| Formula | Space group | Case | Functional | Remark | Result | experiment |
|---|---|---|---|---|---|---|
| MoSeTe | Pnma, no. 62 | 2D sheet, thickness of 3 layers | rVV10 | - | cleaving energy 0.44 J m-2 | - |
| anti-CdCl2-type dicesium oxide | - | - | r2SCAN meta-GGA | - | volume 34.2 A^3/atom | volume = 33.10 Å³/atom (diffraction) |
| In3N2As(100) | Imm2, no. 44 | 5.6 Å thick | DFT-LDA | doubtful: it includes the strain energy of another functional's geometry | surface formation energy 1.07 J m-2 | - |
| Sn2Cu5Ag | Pmm2, no. 25 | - | DFT-LDA | - | near-Fermi-level density of states (DOS, window half-width ≈ 0.4 eV) 0.263 states/eV per atom | - |
| Bi2SbAsS3Te3 | - | 2D sheet | DFT (PBE) | doubtful | CBM depth below vacuum 5.22 eV | - |
| hcp palladium(10-10) | P6_3/mmc, no. 194 | 7.1 Å thick | DFT (PBEsol) | - | WF 5.42 eV | Pd (phase not stated): work function = 5.2 eV (approximate, in vacuum) |
| Hg2SSe | P3m1 | - | PET-OMAD-S (machine-learned potential) | - | wavenumber of the lowest-lying optical phonon at the Brillouin zone centre (negative if imaginary) 20.37 cm^-1 | - |
| MoTiSi4 | F222, no. 22 | - | PET-OMAD-S (machine-learned potential) | - | volume 13.5 A^3/atom | - |
| Ga6P5N | Cm, no. 8 | Sn_Ga (site 2 of 4), on 1 of 18 sublattice sites | r²SCAN+rVV10 | - | substitution energy E_sub 1.16 eV | - |
| La2YAlO6 | P21 | - | DFT (PBEsol) | - | volume 14.6 A^3/atom | - |
| Pt3Zn3Ge2 | Pm | Mg substituting for Zn (next to 5 Pt and 1 Zn), 16.7% Mg | r2SCAN meta-GGA | - | near-Fermi-level density of states (DOS, window half-width ≈ 0.4 eV) 0.301 states/eV per atom | - |
| 1T-nickel ditelluride(11-20) | P-3m1, no. 164 | 3.9 Å thick | DFT (PBE) | - | mean nearest-neighbour (NN) spacing 2.477 Å; z_max − z_min of the slab's atomic positions 1.796 Å; shortest interatomic distance 2.477 Å | - |
| AlGaIn2As4 | Pmm2, no. 25 | Sn_Al, on 1 of 4 sublattice sites | DFT (PBE) | - | lattice parameter a 4.235 Å; cell parameter along the b axis 4.255 Å; unit-cell parameter c 12.03 Å; average distance from the impurity site to the 4 nearest atoms 2.698 Å; relative change in mean atomic volume 2.395 % | - |
| SnGeSeTe | R3m, no. 160 | - | DFT-LDA | - | C33 55.47 GPa; C44 39.64 GPa; Poisson's ratio ν_H in the Hill approximation 0.226; polycrystalline P-wave velocity 3.693 km s⁻¹; aggregate shear-wave velocity V_S 2.198 km s⁻¹; θ_D^el 244.6 K | - |
| BAlAsSb | P3m1 | (11-20) surface, 7.5 Å film | DFT-LDA | - | CBM depth below vacuum 4.51 eV | - |
| Ta2HfC3(001) | I4/mmm, no. 139 | 13.5 Å thick | vdW-DF-cx | - | near-Fermi-level density of states (DOS, window half-width ≈ 0.2 eV) 0.333 states/eV per atom | - |
| iron monoselenide (FeSe) | - | As_Se in a sheet, 25% As substitution | DFT (PBE) | doubtful | areal strain based on area per atom -1.841 % | - |
| In2PAs(11-20) | R-3m, no. 166 | 5.9 Å thick | r2SCAN meta-GGA | - | surface formation energy 0.77 J m-2 | - |
| PbSi3C4(11-20) | P3m1, no. 156 | 6.5 Å thick | PET-OMat-S (machine-learned potential) | - | surface formation energy 1.06 J m-2 | - |
| Sn3GeSi8 | P1, no. 1 | - | PET-OMat-S (machine-learned potential) | - | volume 24.0 A^3/atom | - |
| rhombohedral moly disulfide | - | 2D sheet, thickness of 4 layers | DFT-LDA | - | theoretical minimum direct energy gap 1.539 eV | - |
| 6R-tantalum(IV) selenide | - | 2D sheet, thickness of 2 layers | PBE+D3(BJ) | - | cleaving energy 0.67 J m-2 | - |
| skutterudite cobalt triantimonide | - | Ni_Co, 25% Ni substitution | HSEsol | - | theoretical E_LUMO − E_HOMO 0.000 eV | - |
| γ-TaNO(001) | - | 12.8 Å thick | r2SCAN meta-GGA | doubtful: it includes the strain energy of another functional's geometry | surface formation energy 1.22 J m-2 | - |
| VNbC2 | R-3m, no. 166 | N_i[0], supercell of 28 atoms | DFT (PBEsol) | - | displacement d_max of the most displaced host atom 1.519 Å | - |
| gallium monoselenide (GaSe) | - | 2D sheet | DFT (PBEsol) | - | lattice parameter a 3.746 Å; cell parameter along the b axis 6.479 Å; mean nearest-neighbour (NN) spacing 2.445 Å; vertical height h between the lowest and highest atoms 4.776 Å; mean Ga–neighbor distance (4 nearest neighbors) 2.452 Å | - |
| TiZrBa2O6 | Fm-3m, no. 225 | v_Ba[0], relative to the pure elements, supercell of 30 atoms | DFT (PBEsol) | - | E_f 8.95 eV | - |
| Ni2AuBi | Fm-3m | - | DFT (PBE) | - | theoretical bandgap energy 0.00 eV | - |
| NbTaLiNaO6 | R3, no. 146 | - | SevenNet-l3i5 (machine-learned potential) | - | VRH shear modulus G 47.20 GPa; aggregate Young's modulus Y (VRH) 120.3 GPa; C11 164.4 GPa; C12 45.94 GPa; C13 49.89 GPa; C33 179.7 GPa | - |
| Zn4SeS3 | P-43m | neutral S vacancy, 32-atom cell, from the pure elements | DFT-LDA | doubtful: it includes the strain energy of another functional's geometry | E_f 4.53 eV | - |
| TaTlS3(010) | Pnma, no. 62 | 3.5 Å thick | HSE06@PBE | - | theoretical bandgap energy 2.36 eV | bulk TaTlS3 (Pnma): optical gap = 0.78 eV (at an unstated temperature) |
| Sc2TiSiO7 | Cm | (010) surface, 4.3 Å film | r2SCAN meta-GGA | - | surface formation energy 1.52 J m-2 | - |